Calculated properties

Compound	Space group	System	Theory	Result	measured
orthorhombic ZnSiAsP	I2₁2₁2₁	electron transport	HSE06 + spin-orbit coupling	Seebeck coefficient at 300 K and a carrier concentration of 1e+18 cm⁻³ -448 μV K⁻¹; Seebeck coefficient at 300 K and a carrier concentration of 1e+19 cm⁻³ -256 μV K⁻¹; Seebeck coefficient at 300 K and a carrier concentration of 1e+20 cm⁻³ -104 μV K⁻¹; Seebeck coefficient at 300 K and a carrier concentration of 1e+21 cm⁻³ -31 μV K⁻¹	-
monoclinic Be₂KB₃O₇	C2/c	hole carriers	HSE06 + spin-orbit coupling	maximum power factor per unit relaxation time (PF/τ) at 300 K 13 ×10¹⁰ W/(m K² s); maximum power factor per unit relaxation time (PF/τ) at 600 K 20 ×10¹⁰ W/(m K² s); maximum power factor per unit relaxation time (PF/τ) at 900 K 22 ×10¹⁰ W/(m K² s)	-
monoclinic SbBrO₂F₆	P2/c	-	r2SCAN+rVV10	average self-force constant of Sb 795 N/m; average self-force constant of Br 607 N/m; average self-force constant of O 280 N/m; average self-force constant of F 154 N/m	-
tetragonal AgHg₂GaSe₄ (silver mercury gallium selenide)	I-42m	-	r2SCAN+rVV10	wavenumber shift per unit pressure of the highest-lying mode 7.0 cm-1/GPa; mode gamma of the highest-energy phonon 1.66; smallest Gruneisen parameter of phonon modes at 50 cm-1 and above -0.5; bulk modulus B 57 GPa	-
tetragonal AuCsCl₃ perovskite	I4/mmm	-	r2SCAN+rVV10	one-dimensional r.m.s. amplitude of vibration of cesium atoms at 298 K 0.177 Å; one-dimensional r.m.s. amplitude of vibration of gold atoms at 298 K 0.126 Å; one-dimensional r.m.s. amplitude of vibration of chlorine atoms at 298 K 0.166 Å	-
orthorhombic BaSr₂As₄ (barium strontium arsenide)	Fdd2	-	r2SCAN+rVV10 and r2SCAN	elastic constant C11 64.3 GPa; elastic constant C12 28.5 GPa; elastic constant C13 19.1 GPa; elastic constant C22 82.0 GPa; elastic constant C23 23.5 GPa; elastic constant C33 73.9 GPa	-
monoclinic Na₂C₂O₄N₈·3H₂O	C2	-	DFT-r2SCAN	phonon free energy Fph(50 K) 158 meV/atom; phonon free energy Fph(100 K) 156 meV/atom; phonon free energy Fph(200 K) 148 meV/atom; phonon free energy Fph(298 K) 135 meV/atom; phonon free energy Fph(600 K) 69 meV/atom; phonon free energy Fph(1000 K) -63 meV/atom	-
γ-AlBaF₅	-	-	DFT-r2SCAN	atomic volume 13.4 Å³/atom	volume 13.47 Å³/atom (diffraction)